Calculated properties

1. GeF4 (space group C2/c), +2% biaxial strain in the (010) plane: HSE06+D3 longest distance from F to its first shell of neighbours 1.690 Å, strain normal to the (010) plane -1.193 %
2. ScRu2P2 (space group I4/mmm): PET-MAD-S 1.6 (machine-learned potential) energy of formation -1.07 eV per atom
3. Pb3Cd2S3Te2 (space group R3m), +1.5% uniaxial strain along [1-100]: GGA-PBEsol volume 26.2 Å³ per atom
4. CaZrSeO6 (space group P312), +0.8% biaxial strain in the (11-20) plane: PET-OMAD-S+D3(BJ) (machine-learned potential) volume 12.6 Å³ per atom
5. KCl3 (space group R-3m): vdW-DF-cx elastic constant C11 10.02 GPa, elastic constant C12 11.34 GPa, elastic constant C13 12.11 GPa, elastic constant C33 24.18 GPa, elastic constant C44 -1.54 GPa
6. Nb4W2CoNi (space group R-3m), -1% biaxial strain in the (0001) plane: GGA-PBEsol volume 15.2 Å³ per atom
7. Zr3TiC2In2 (space group P3m1): PET-MAD-S 1.6 (machine-learned potential) shear modulus (Hill average) 76.40 GPa, Young's modulus (Hill average) 183.7 GPa, elastic constant C11 225.2 GPa, elastic constant C12 53.34 GPa, elastic constant C13 46.43 GPa, elastic constant C33 186.3 GPa
8. Nb2SbO7F (space group Cmmm), +1.5% biaxial strain in the (001) plane: GGA-PBEsol hole mass (harmonic mean over directions) 2.294 m_e, energy relative to the unstrained cell 8.422 meV/atom, mean in-plane stress, positive in tension 7.694 GPa
9. Y3In4Al2 (space group C2/m): LDA energy of formation -0.53 eV per atom
10. ilmenite-type CdSnO3, at 6 GPa: r²SCAN volume 12.6 Å³ per atom
11. CuSnF6 (space group P-31c): mBEEF (remark: doubtful: the average over energy may be far from the value at the Fermi level itself, and can even change the other way) density of states within about 0.4 eV of the Fermi level 0.329 states/eV per atom
12. NbSn2S6 (space group P-31m): LDA density of states within about 0.2 eV of the Fermi level 0.262 states/eV per atom
13. urea (CH4N2O): rVV10 (remark: without LO-TO splitting) top optical phonon 3472 cm⁻¹ [experiment: CH4N2O (P-421m): highest zone-centre phonon 3453 cm⁻¹ (film, FTIR transmission)]
14. WMoGeSi3 (space group P4mm): r²SCAN volume 13.8 Å³ per atom
15. Fe3InCd2 (space group P4/mmm): HSE net moment 1.40 μB per atom
16. ScTa2Ga4 (space group I4/mmm), -0.75% biaxial strain in the (001) plane: r²SCAN volume 16.9 Å³ per atom